crystal	functional	volume per atom [Å^3/atom]	measured
simple cubic germanium	PBEsol	19.0	Ge (Fd-3m): volume = 22.63 Å³/atom (298 K, diffraction)